Calculated properties

At the r2SCAN+D3(BJ) level, In4Te2SeS in P3m1 shows a calculated smallest direct gap of 0.294 eV.

At the GGA-PBEsol level, Ba2CaWO6 in Fm-3m (+1.6% biaxial strain in the (001) plane) shows a calculated smallest direct gap of 2.816 eV. Experiment gives unstrained Ba2CaWO6 (I4/m) a band gap of 3.6 eV (powder, diffuse reflectance).

At the GGA-PBE level, ordered Mg0.625Cd0.375S in P222 (+1% uniaxial deformation along [100]) shows a calculated smallest direct gap of 2.400 eV.

According to revPBE, spinel ZnGa2O4 in Fd-3m has a calculated smallest direct gap of 2.839 eV.